DFT results

Q: What does GLLB-SC give for BiSbO4 in P21/c?
A: The calculated minimum direct band gap is 2.919 eV.

Q: What does RPBE give for Li2YBiS4 in C2/m?
A: The calculated minimum direct band gap is 2.531 eV.

Q: What does HSE give for ZrO2 in P42/nmc?
A: The calculated minimum direct band gap is 5.796 eV.
Experiment gives ZrO2 (tetragonal, P42/nmc) a smallest direct gap of 5.87 eV (film, nanostructure, 5 nm layers in Al2O3 nanolaminate, Al2O3 absorption subtracted, optical transmission and reflection).

Task: estimate the GGA-PBEsol result for a sheet of SbInSe2Te (+0.5% biaxial strain in its plane) (remark: doubtful: the gap is so narrow that the bands may be crossed or inverted).
Answer: calculated minimum direct band gap 0.128 eV

Q: What does HSE06@PBE give for GaAl3O6 in R3 (under biaxial strain of +2.4% in the (0001) plane, other dimensions fixed)?
A: The calculated minimum direct band gap is 5.640 eV.
As measured, GaAl3O6 (alloy, R-3c) has a band gap of 7.88 eV (film, XPS energy-loss onset).

Q: What does GLLB-SC give for Li4TiO4 in Cmcm (-1% uniaxial strain along [001])?
A: The calculated minimum direct band gap is 7.267 eV.

Q: What does GGA-PBEsol give for hexagonal CsCdBr3?
A: The calculated minimum direct band gap is 2.782 eV.
Measurements on CsCdBr3 (P63/mmc) find an optical gap of 4.1 eV (experimental value quoted from earlier work).

Q: What does GW (G0W0 from PBE) give for HfSSe in P3m1?
A: The calculated minimum direct band gap is 2.442 eV.